First-principles data

DFT (PBE) gives C49 titanium disilicide a cell length a of 3.547 Å, a b of 13.56 Å, a unit-cell edge length c of 3.578 Å, a theoretical density of 4.017 g/cm^3, a nearest-neighbor distance averaged over all atoms of 2.503 Å and a minimum interatomic distance of 2.402 Å. Experimentally, it has a density of 3.85 g/cm³ (C49, X-ray). Experimentally, TiSi2 (Cmcm) has a = 3.55, b = 13.49, c = 3.55 Å (film, X-ray diffraction, on the paper's own axes).

r2SCAN meta-GGA gives TiPtSi2 [Pmn21] (remark: doubtful: it includes the strain energy of another functional's geometry) a formation energy per atom of -0.55 eV atom⁻¹.

DFT (PBE) gives NiRuSi4 [P4/mmm, tetragonal] a cell volume per atom of 14.3 A^3/atom.

DFT (PBEsol) gives the (11-20) ordered CuTe0.5Se0.5 surface [P-6m2, hexagonal] (thickness t = 4.1 Å) a workfunction of 4.94 eV.

DFT (PBE) predicts that the (10-10) 2H delafossite GaCuO2 surface (thickness t = 7.9 Å) has an E_surf of 0.65 J/m2.

r2SCAN meta-GGA predicts that the (11-20) GaBSb2 surface [R3m, rhombohedral] (thickness t = 4.0 Å) (remark: doubtful: it includes the strain energy of another functional's geometry) has an E_surf of 0.44 J/m2.

HSE06@PBE predicts that a nanosheet of ordered W0.5Mo0.5S2 [Pmma, orthorhombic] (thickness 1 layer) has a calculated band-gap energy of 2.35 eV. Measurements on W0.5Mo0.5S2 (alloy, P63/mmc) find an optical gap of 1.87 eV (1 layer, reflectance contrast at room temperature).

HSE06@PBE gives the (110) ordered Cs0.5K0.5F surface [P4/mmm, tetragonal] (thickness t = 11.7 Å) an ionization potential of 6.94 eV.

SevenNet-l3i5 (machine-learned potential) predicts that a neutral O vacancy in CaCuO2 [P4/mmm] (32-atom cell, from the pure elements) has an E_form of 2.09 eV.

PBE+D3(BJ) gives a nanosheet of ordered SnS1.5Se0.5 [Pmc2_1, orthorhombic] (N = 2 layers) (remark: doubtful) an electron affinity of 5.57 eV.

DFT-LDA gives the (0001) LuAl3 surface [P6_3/mmc, hexagonal] (thickness t = 6.9 Å) (remark: doubtful: it includes the strain energy of another functional's geometry) an E_surf of 1.37 J/m2.

DFT (PBEsol) gives the (010) surface of InGa2P3 [Imm2] (17.7 Å film) a calculated band-gap energy of 0.78 eV.

PBE+D3(BJ) predicts that a nanosheet of vulcanite (cupric telluride) [Pmmn, orthorhombic] (N = 2 layers) has a workfunction of 4.33 eV.

PET-OMat-S (machine-learned potential) predicts that the (11-20) Pb4SnSe4Te surface [R3m, rhombohedral] (thickness t = 4.3 Å) has an E_surf of 0.17 J/m2.

HSE06@PBE gives a nanosheet of ordered Al0.5Ga0.5Te a calculated largest gap near E_F of 1.907 eV and a calculated gap between the highest occupied and lowest unoccupied levels of 1.907 eV.

r2SCAN meta-GGA gives Cs3KCl2I2 [I4/mmm] (remark: doubtful) a directionally averaged hole effective mass (harmonic mean) of 1.218 m_0.

rev-vdW-DF2 predicts that a nanosheet of r-boron nitride (N = 2 layers) (remark: doubtful) has an ionization potential of 5.91 eV.

rev-vdW-DF2 gives a nanosheet of PbBrI [P3m1, trigonal] (N = 2 layers) (remark: doubtful) an electron affinity of 4.53 eV.

DFT (PBE) gives ordered CdSe0.5S0.25Te0.25 [Pmm2, orthorhombic] a shear modulus (VRH average) of 14.99 GPa, a VRH Young's modulus of 40.37 GPa, a highest phonon frequency at q = 0 for the cell used in the calculation of 248.0 1/cm, a mixing enthalpy with respect to Pmm2 Cd4S3Te and Pmm2 Cd4Se3Te of 0.322 meV/atom, a Poisson's ratio (Voigt–Reuss–Hill average) of 0.347 and a longitudinal wave speed c_L in a polycrystal of 3.486 km s⁻¹.

r2SCAN+rVV10 predicts that a nanosheet of ordered In0.5Ga0.5Se [Cm, monoclinic] (N = 2 layers) (remark: doubtful) has an electron affinity of 3.75 eV.

DFT (PBE) predicts that ordered Mg0.5Zn0.5Ga2O4 [F-43m, cubic] has a theoretical density of 5.446 g/cm^3, a nearest-neighbor distance averaged over all atoms of 2.004 Å, a cell length a of 8.460 Å, a mean Mg–neighbor distance (4 nearest neighbors) of 1.993 Å and a mean Zn–neighbor distance (4 nearest neighbors) of 2.001 Å.

PBE+D3(BJ) predicts that a nanosheet of ordered InSe0.5S0.5 [P6_3mc, hexagonal] (thickness 1 layer) (remark: doubtful) has an ionization potential of 6.30 eV.

r2SCAN meta-GGA gives AlInGaAs3 [Cc, monoclinic] (remark: doubtful: it includes the strain energy of another functional's geometry) a formation energy per atom of -0.49 eV atom⁻¹.

DFT (PBEsol) gives the (001) MnCoSi surface [Pnma, orthorhombic] (thickness t = 6.8 Å) a workfunction of 4.38 eV.

DFT (PBEsol) predicts that a (110)-cut slab of YNbPd (approximately 9 Å thick) has a cell length a of 4.566 Å, a b of 11.51 Å, a nearest-neighbor distance averaged over all atoms of 2.653 Å and a height difference Δz between the highest and lowest atoms of 7.787 Å.

DFT-LDA gives CuGaSTe [Pm] (remark: doubtful: it includes the strain energy of another functional's geometry) a formation energy per atom of -0.16 eV atom⁻¹.

LDA (VWN) gives gamma-molybdenum monocarbide [P-6m2, hexagonal] a D(E) averaged from about 0.2 eV below to about 0.2 eV above E_F of 0.217 states/eV per atom and a Fermi velocity averaged over the Fermi surface of 5.532 10⁵ m/s.

rev-vdW-DF2 predicts that molybdic anhydride-II [P2_1/m, monoclinic] has a cell length a of 3.902 Å, a b of 3.703 Å and a unit-cell edge length c of 7.256 Å. Experimentally, it has a = 3.954, b = 3.687, c = 7.095 Å (on the paper's own axes).

HSE06@PBE gives the (11-20) surface of ZnHfSb2 [R3m] (4.5 Å film) an electron affinity of 4.07 eV.

PBE+D3 gives a nanosheet of Bi2Te3 (dibismuth tritelluride) [R-3m, rhombohedral] (thickness 1 layer) an electron affinity of 4.31 eV. Experimentally, Bi2Te3 (R-3m) has an electron affinity of 5.2 eV.

HSE06@PBE predicts that MgZnO2 [R-3m] has a calculated largest gap near E_F of 4.175 eV and a calculated gap between the highest occupied and lowest unoccupied levels of 4.175 eV. In experiments on Mg0.5Zn0.5O (alloy), the band gap is 4.5 eV (film, metastable solid solution).

r2SCAN meta-GGA gives a neutral aluminum vacancy (VAl) in Mg3Pt2Al [Fd-3m, cubic] (24-atom host supercell) a D(E) averaged from about 0.4 eV below to about 0.4 eV above E_F of 0.372 states/eV per atom.